First-principles data

According to DFT-PBEsol, InGaAs2 (Cmmm, No. 65) has a density of 6.867 g/cm³, a mean distance to the nearest neighbour of 2.834 Å, a lattice constant a of 6.110 Å, a lattice constant b of 14.61 Å, a lattice constant c of 3.624 Å and a mean distance from the As site to its first shell of neighbours of 3.116 Å.

At the DFT-HSE06 level, LiHgSeH (R-3m, No. 166) shows a density of 6.374 g/cm³, a mean distance to the nearest neighbour of 2.199 Å, a lattice constant a of 4.090 Å, a lattice constant c of 31.02 Å and a mean distance from the Hg site to its first shell of neighbours of 1.729 Å.

At the DFT-PBEsol level, MnZn2 (Pmn2_1, No. 31) shows a density of 7.807 g/cm³, a mean distance to the nearest neighbour of 2.590 Å, a lattice constant a of 3.719 Å, a lattice constant b of 5.366 Å, a lattice constant c of 7.917 Å and a mean distance from the Zn site to its 12 nearest neighbours of 2.653 Å.

At the DFT-PBEsol level, CaCu5-type LaNi5 (P6/mmm) shows a density of 8.751 g/cm³, a mean distance to the nearest neighbour of 2.490 Å, a lattice constant a of 4.915 Å, a lattice constant c of 3.922 Å and a mean distance from the La site to its 18 nearest neighbours of 3.042 Å. In the lab, it shows a density of 8.27 g/cm³ (CaCu5 type, calculated from unit cell) and a = 5.02, c = 3.96 Å (CaCu5 type).

According to DFT-PBEsol, Re3Pt (Pm-3m, No. 221) has a density of 21.56 g/cm³, a mean distance to the nearest neighbour of 2.738 Å, a lattice constant a of 3.872 Å and a mean distance from the Re site to its 12 nearest neighbours of 2.738 Å.

According to DFT-r2SCAN, Ta4CoP (P4/mcc, No. 124) has a density of 14.55 g/cm³, a mean distance to the nearest neighbour of 2.538 Å, a lattice constant a of 6.112 Å, a lattice constant c of 4.971 Å and a mean distance from the Ta site to its 15 nearest neighbours of 2.982 Å.

At the DFT-PBEsol level, RbAsCl4 (C2, No. 5) shows a density of 2.622 g/cm³, a mean distance to the nearest neighbour of 2.487 Å, a lattice constant a of 10.07 Å, a lattice constant b of 5.348 Å, a lattice constant c of 7.777 Å and a β of the conventional cell of 114.0 °.

At the DFT-r2SCAN level, Sc6InBAl4N12 (Cm, No. 8) shows a density of 3.750 g/cm³, a mean distance to the nearest neighbour of 1.924 Å, a lattice constant a of 31.63 Å, a lattice constant b of 3.320 Å, a lattice constant c of 5.735 Å and a β of the conventional cell of 99.15 °.

At the DFT-HSE06 level, SbNO (Cc) shows a density of 4.037 g/cm³, a mean distance to the nearest neighbour of 1.925 Å, a lattice constant a of 8.023 Å, a lattice constant b of 7.856 Å, a lattice constant c of 5.427 Å and a β of the conventional cell of 133.1 °.

According to DFT-r2SCAN, CsRbAuBr4 (Pmmm) has a density of 4.304 g/cm³, a mean distance to the nearest neighbour of 2.879 Å, a lattice constant a of 4.673 Å, a lattice constant b of 7.563 Å, a lattice constant c of 8.024 Å and a mean distance from the Cs site to its 8 nearest neighbours of 3.700 Å.

At the DFT-r2SCAN level, Heusler LuNi2Sn shows a density of 10.70 g/cm³, a mean distance to the nearest neighbour of 2.746 Å, a lattice constant a of 6.342 Å and a mean distance from the Lu site to its 8 nearest neighbours of 2.746 Å. In experiments on LuNi2Sn (Fm-3m), a = 6.345 Å (diffraction).

At the DFT-PBEsol level, La2PdAl (P4/mmm, No. 123) shows a density of 6.955 g/cm³, a mean distance to the nearest neighbour of 3.195 Å, a lattice constant a of 4.878 Å, a lattice constant c of 4.126 Å and a mean distance from the La site to its 12 nearest neighbours of 3.279 Å.

According to DFT-PBEsol, Ti3GaVSe8 (R3m, No. 160) has a density of 5.516 g/cm³, a mean distance to the nearest neighbour of 2.448 Å, a lattice constant a of 7.276 Å, a lattice constant c of 17.65 Å and a mean distance from the Ti site to its 6 nearest neighbours of 2.573 Å.

At the DFT-HSE06 level, Cs2Rb2Mg4Sb3As (I4mm, No. 107) shows a density of 3.921 g/cm³, a mean distance to the nearest neighbour of 3.124 Å, a lattice constant a of 6.856 Å, a lattice constant c of 17.55 Å and a mean distance from the Rb site to its 8 nearest neighbours of 3.759 Å.

According to DFT-r2SCAN, BaMgZnGa2 (F222) has a density of 5.145 g/cm³, a mean distance to the nearest neighbour of 2.824 Å, a lattice constant a of 6.501 Å, a lattice constant b of 11.17 Å and a lattice constant c of 19.54 Å.

At the DFT-r2SCAN level, B7As3Sb4 (R3) shows a density of 5.786 g/cm³, a mean distance to the nearest neighbour of 2.139 Å, a lattice constant a of 9.455 Å, a lattice constant c of 8.758 Å and a mean distance from the B site to its 4 nearest neighbours of 2.192 Å.

According to DFT-PBEsol, Li4NiPtSe4 (Cm, No. 8) has a density of 5.631 g/cm³, a mean distance to the nearest neighbour of 2.495 Å, a lattice constant a of 9.233 Å, a lattice constant b of 3.569 Å, a lattice constant c of 10.69 Å and a β of the conventional cell of 90.25 °.

According to DFT-r2SCAN, LaRuMnSi2 (C2, No. 5) has a density of 6.471 g/cm³, a mean distance to the nearest neighbour of 2.564 Å, a lattice constant a of 5.925 Å, a lattice constant b of 17.46 Å, a lattice constant c of 5.993 Å and a β of the conventional cell of 119.4 °.

At the DFT-PBEsol level, La2AgN2O (C2/m, No. 12) shows a density of 7.294 g/cm³, a mean distance to the nearest neighbour of 2.083 Å, a lattice constant a of 14.24 Å, a lattice constant b of 3.916 Å, a lattice constant c of 8.888 Å and a β of the conventional cell of 127.9 °.

At the DFT-r2SCAN level, Al4BAs3Sb2 (Cm, No. 8) shows a density of 4.205 g/cm³, a mean distance to the nearest neighbour of 2.361 Å, a lattice constant a of 13.39 Å, a lattice constant b of 4.011 Å, a lattice constant c of 9.878 Å and a β of the conventional cell of 119.1 °.

According to DFT-r2SCAN, InBiO2 (C2/c, No. 15) has a density of 8.838 g/cm³, a mean distance to the nearest neighbour of 2.216 Å, a lattice constant a of 14.35 Å, a lattice constant b of 3.231 Å, a lattice constant c of 6.060 Å and a β of the conventional cell of 107.9 °.

At the DFT-r2SCAN level, Hg2Be3Se5 (R3m, No. 160) shows a density of 6.293 g/cm³, a mean distance to the nearest neighbour of 2.331 Å, a lattice constant a of 3.887 Å, a lattice constant c of 49.79 Å and a mean distance from the Be site to its 4 nearest neighbours of 2.313 Å.

At the DFT-r2SCAN level, Ru2AgCu4 (R3m, No. 160) shows a density of 10.22 g/cm³, a mean distance to the nearest neighbour of 2.566 Å, a lattice constant a of 2.642 Å, a lattice constant c of 45.48 Å and a mean distance from the Ru site to its 12 nearest neighbours of 2.667 Å.

At the DFT-r2SCAN level, Ba2SnBi2 (Cmc2_1, No. 36) shows a density of 6.644 g/cm³, a mean distance to the nearest neighbour of 3.211 Å, a lattice constant a of 4.737 Å, a lattice constant b of 22.71 Å, a lattice constant c of 7.541 Å and a mean distance from the Sn site to its 4 nearest neighbours of 3.166 Å.

At the DFT-PBEsol level, TiNi2 (Immm) shows a density of 7.647 g/cm³, a mean distance to the nearest neighbour of 2.508 Å, a lattice constant a of 2.843 Å, a lattice constant b of 3.230 Å, a lattice constant c of 7.815 Å and a mean distance from the Ti site to its 12 nearest neighbours of 2.582 Å.

At the DFT-PBEsol level, BaTeF6 (C2/m, No. 12) shows a density of 3.067 g/cm³, a mean distance to the nearest neighbour of 2.163 Å, a lattice constant a of 11.46 Å, a lattice constant b of 6.620 Å, a lattice constant c of 6.620 Å and a β of the conventional cell of 125.3 °.

At the DFT-r2SCAN level, TaMn4Mo5 (P4/mmm) (remark: doubtful) shows a density of 9.909 g/cm³, a mean distance to the nearest neighbour of 2.668 Å, a lattice constant a of 3.124 Å, a lattice constant c of 15.12 Å and a mean distance from the Ta site to its 8 nearest neighbours of 2.738 Å.

According to DFT-r2SCAN, pyrite-type titania (Pa-3, No. 205) has a density of 4.605 g/cm³, a mean distance to the nearest neighbour of 1.987 Å, a lattice constant a of 4.866 Å and a mean distance from the Ti site to its 6 nearest neighbours of 1.987 Å. Measurements on TiO2 (rutile, P42/mnm) find a density of 4.24 g/cm³ (specific gravity of mineral).

According to DFT-PBEsol, CsZn4P3 (R-3m) has a density of 4.877 g/cm³, a mean distance to the nearest neighbour of 2.511 Å, a lattice constant a of 4.011 Å, a lattice constant c of 35.72 Å and a mean distance from the Cs site to its 18 nearest neighbours of 3.789 Å.

According to DFT-PBEsol, TiV4Mo (F-43m, No. 216) has a density of 6.855 g/cm³, a mean distance to the nearest neighbour of 2.599 Å, a lattice constant a of 6.958 Å and a mean distance from the Mo site to its 16 nearest neighbours of 2.917 Å.

According to r2SCAN+rVV10, GeAs2Te4 (R3m, No. 160) (R3m chemical order, 20% hetero-pairs) has a density of 6.204 g/cm³ and a mean distance to the nearest neighbour of 2.840 Å. As measured, GeAs2Te4 (trigonal, R-3m) has a density of 6.26 g/cm³ (X-ray density).

According to DFT-r2SCAN, BaPbTa2Se6 (P4/mmm) has a density of 7.504 g/cm³, a mean distance to the nearest neighbour of 2.742 Å, a lattice constant a of 5.080 Å, a lattice constant c of 10.12 Å and a mean distance from the Se site to its 2 nearest neighbours of 2.537 Å.